At the PET-OMat-S (machine-learned potential) level, Cd2HfO6Ti [R3] (-3% uniaxial strain along [0001]) shows an E_strain of 5.081 meV atom⁻¹ and a stress along the uniaxial loading direction (positive for tension) of -4.325 GPa.
At the HSE06 level, S4Sc4Te3 [C2/m] shows an avg. NN distance at the Sc site (7 neighbors) of 2.801 Å.
According to MACE-MPA-0 (machine-learned potential), AlHfS2 [R-3m] has a compression modulus of 41 GPa.
According to HSE06, Co3NiPd4 [Pmm2] (remark: doubtful: it includes the strain energy of another functional's geometry) has an enthalpy of formation of -0.3 eV/atom.
At the PET-MAD-S 1.6 (machine-learned potential) level, MnOZr3 [Cmcm] shows a G_H of 62.99 GPa, a Young's modulus E in the Hill approximation of 164.8 GPa, a polycrystalline Poisson's ratio ν (Hill average) of 0.308, a speed of sound (longitudinal, polycrystalline) of 5.658 km/s, a transverse acoustic velocity v_T in polycrystalline form of 2.979 km/s and a θ_D from the mean sound velocity of 392.5 K.
At the HSE06 level, CuSiTi [P6_3/mmc] shows a D(E) averaged from about 0.2 eV below to about 0.2 eV above E_F of 0.295 states/eV per atom, a G_H of 89.51 GPa, a Young's modulus E in the Hill approximation of 225.8 GPa, an elastic tensor component C11 of 298.3 GPa, an elastic tensor component C12 of 109.1 GPa and an elastic tensor component C13 of 100.1 GPa.
At the SCAN+rVV10 level, SnSi3CGe3 [P3m1] shows a D(E) averaged from about 0.2 eV below to about 0.2 eV above E_F of 0.036 states/eV per atom.
At the MACE-MPA-0 (machine-learned potential) level, Cs3OsS4 [I4/mmm] (remark: doubtful: it relaxed to a cell whose proportions differ from the given one's by over 8%) shows a lowest zone-centre optic mode frequency (negative when imaginary) of -77.38 cm^-1.
According to r²SCAN+SOC, Nb2TaSiGe5 [C2] (+1.2% biaxial strain in the (001) plane) has a D(E) averaged from about 0.2 eV below to about 0.2 eV above E_F of 0.354 states/eV per atom.
At the r²SCAN+D4 level, C2H8N4O3 [P2_1/c] (at 1.5 GPa) shows a mean atomic volume of 8 Å3/atom. In the lab, C2H8N4O3 (P21/c) at ambient pressure shows a volume of 8.65 Å³/atom (293 K, diffraction).
According to SevenNet-0 (machine-learned potential), AsSbY2 [P4/mmm] has a mean atomic volume of 28 Å3/atom.
At the r2SCAN level, F5PtRb2 [P4/mmm] shows a density of 4.883 g/cm³, a mean distance to the closest neighbouring atom of 2.265 Å, a unit-cell edge length a of 6.001 Å, a unit-cell parameter c of 4.354 Å and an avg. NN distance at the Rb site (10 neighbors) of 3.034 Å.
According to HSE06, Ba4O7SW2 [C2/m] has a mean atomic volume of 17 Å3/atom.
At the r2SCAN level, CdH6Sr2 [P-3m1] (on the lattice of Sr2MgH6) shows a calculated smallest direct gap of 1.885 eV.
At the r2SCAN level, LuAuSi [P-6m2] shows a unit-cell edge length a of 4.281 Å, a unit-cell parameter c of 7.203 Å, a density of 11.62 g/cm³, a mean distance to the closest neighbouring atom of 2.653 Å, a shortest Lu–neighbor distance in the first coordination shell of 2.911 Å and a maximum first-shell Lu–neighbour separation r_max of 3.601 Å. Experiment gives it a = 4.267, c = 7.151 Å (diffraction).
At the r²SCAN+D3(BJ) level, C13H10N4O5 [C2] (remark: doubtful) shows an electron effective mass m* of 3.88 m_0.
According to r2SCAN, CsZnInCl6 [P312] (remark: doubtful) has a hole effective mass m_h* harmonically averaged over directions of 2.918 m_0.
At the WC level, AuFe [R-3m] (spins ferromagnetic) shows a D(E) averaged from about 0.4 eV below to about 0.4 eV above E_F of 0.910 states/eV per atom, a spin polarisation near the Fermi level of -67.63 % and a largest on-site spin moment of 2.830 μ_B. Experiment gives AuFe (P4/mmm) an ordered moment of 2.5 μB (film, for Fe).
According to PBEsol, MoNb6Ru [I4/mmm] (+1.2% shear strain between [110] and [001]) has a D(E) averaged from about 0.2 eV below to about 0.2 eV above E_F of 0.629 states/eV per atom, an E_strain of 0.560 meV atom⁻¹ and a shear stress τ of 0.938 GPa.
According to r2SCAN, ScPd6Ge2 [P-62m] has a compression modulus of 149 GPa.
At the PET-MAD-S 1.6+D3(BJ) (machine-learned potential) level, ScOI (scandium oxyiodide) [C2/m] (-1% biaxial strain in the (100) plane) shows an E_strain of 2.272 meV atom⁻¹ and an average in-plane stress (tensile positive) of -1.651 GPa.
At the r2SCAN level, BaCu2O2 [I4_1/amd] shows a unit-cell edge length a of 5.725 Å, a unit-cell parameter c of 10.06 Å, a density of 5.970 g/cm³ and a mean distance to the closest neighbouring atom of 1.992 Å. When it is measured, a = 5.722, c = 10.064 Å (diffraction).
At the r2SCAN level, N6ScTi5 [C2/m] shows a mean atomic volume of 10 Å3/atom.
At the TPSSh level, CCuNTe [P6_3mc] shows a calculated smallest direct gap of 2.170 eV and a median energy of optical excitations of 5.581 eV.